Calculated properties

Calculations on CdCo3O4 [R-3c] with r2SCAN yield a largest local magnetic moment (spin contribution) of 2.350 Bohr magnetons.
Calculations on MnGaTaO5 [C2/c] with PBE+U yield a largest local magnetic moment (spin contribution) of 4.650 Bohr magnetons.
With LDA, we obtain for rhombohedral BiFeO3 [R3c] a largest local magnetic moment (spin contribution) of 3.860 Bohr magnetons. When it is measured, the ordered moment is 3.9 μB (for Fe, give or take 0.2, including the spin that spreads onto neighbouring oxygen, at 5 K, by inelastic neutron scattering, on a single crystal).
Calculations on CdCl2-type NiCl2 ((0001) in-plane biaxial strain of +2%) with rev-vdW-DF2 yield a largest local magnetic moment (spin contribution) of 1.429 Bohr magnetons, an energy difference ΔE with respect to the unstrained lattice of 4.957 meV atom⁻¹ and an average in-plane normal stress (+ tensile, − compressive) of 2.265 GPa. In the lab, unstrained NiCl2 (CdCl2 type, R-3m) shows an ordered moment of 2.11 μB (for Ni).
With LDA+U, we obtain for Cu2ZnSnO4 [P-3m1] a largest local magnetic moment (spin contribution) of 0.000 Bohr magnetons.
With LDA, we obtain for K2NiF4-type K2MnF4 a largest local magnetic moment (spin contribution) of 3.972 Bohr magnetons. Measurements on it find an ordered moment of 4.54 μB (K2NiF4 type, single crystal, for Mn, 4.2 K, neutron scattering).
Calculations on SrNi2HfO6 [R-3c] with PBE+U yield a largest local magnetic moment (spin contribution) of 1.450 Bohr magnetons.
With PBEsol, we obtain for MnZrO3 [R3c] (remark: not the ground state) a largest local magnetic moment (spin contribution) of 4.395 Bohr magnetons.
Calculations on ZnNiO2 [C2/m] with LDA (remark: not the ground state) yield a largest local magnetic moment (spin contribution) of 1.499 Bohr magnetons.
With PBE+U, we obtain for LiNi3AlO5 [C2/m] a largest local magnetic moment (spin contribution) of 1.770 Bohr magnetons.
Calculations on GdAlO3 [R-3c] with PBE yield a largest local magnetic moment (spin contribution) of 6.779 Bohr magnetons. Experimentally, GdAlO3 (Pnma) has an ordered moment of 6.1 μB (for Gd, below 0.83 of the Néel temperature, neutron diffraction).
With PBE, we obtain for Hf4FeSb2 [I4/mcm] a largest local magnetic moment (spin contribution) of 0.370 Bohr magnetons.
Calculations on goethite (HFeO2) [Pnma] (+1.5% [100] uniaxial strain) with r²SCAN+rVV10 yield a largest local magnetic moment (spin contribution) of 3.739 Bohr magnetons. As measured, HFeO2 (Pnma) has an ordered moment of 4.45 μB (for Fe, at 15 K, by neutron diffraction, on a powder).
With r2SCAN, we obtain for FeIn2O4 [Imma] a largest local magnetic moment (spin contribution) of 3.730 Bohr magnetons.
With PBEsol, we obtain for VSe [Cmcm] ((001) in-plane biaxial strain of +3%) a largest local magnetic moment (spin contribution) of 1.988 Bohr magnetons, an energy difference ΔE with respect to the unstrained lattice of 7.633 meV atom⁻¹ and an average in-plane normal stress (+ tensile, − compressive) of 2.385 GPa.
Calculations on LiNbO3-type MnTiO3 (under 4 GPa pressure) with r2SCAN yield a largest local magnetic moment (spin contribution) of 4.415 Bohr magnetons. Measurements on MnTiO3 (R3c) at ambient pressure find an ordered moment of 3.9 μB (for Mn, at 2 K, by neutron diffraction).
With PBEsol+U, we obtain for NiO [R-3m] a largest local magnetic moment (spin contribution) of 1.649 Bohr magnetons. Experimentally, it has an ordered moment of 2 μB (rhombohedral, for Ni, neutron diffraction).
Calculations on Ni3Ga4B3O15 [P1] with r2SCAN yield a largest local magnetic moment (spin contribution) of 1.810 Bohr magnetons.
Calculations on KNaCr2Se4 [C2/m] (antiferromagnetic order between adjacent (010) planes) with HSEsol yield a largest local magnetic moment (spin contribution) of 3.080 Bohr magnetons.
Calculations on LiNiGe3O8 [Pc] with r2SCAN yield a largest local magnetic moment (spin contribution) of 1.990 Bohr magnetons.
With r²SCANh, we obtain for CrSnTe3 [R-3] a largest local magnetic moment (spin contribution) of 3.421 Bohr magnetons.
With LDA, we obtain for Fe2Co2Pt [I4mm] a largest local magnetic moment (spin contribution) of 2.545 Bohr magnetons.
With PBEsol+U, we obtain for Ba4AlFeNb2O12 [Amm2] (+3% uniaxial strain along [010]) a largest local magnetic moment (spin contribution) of 4.218 Bohr magnetons.
With LDA, we obtain for VMoSTe3 [P3m1] a largest local magnetic moment (spin contribution) of 0.764 Bohr magnetons.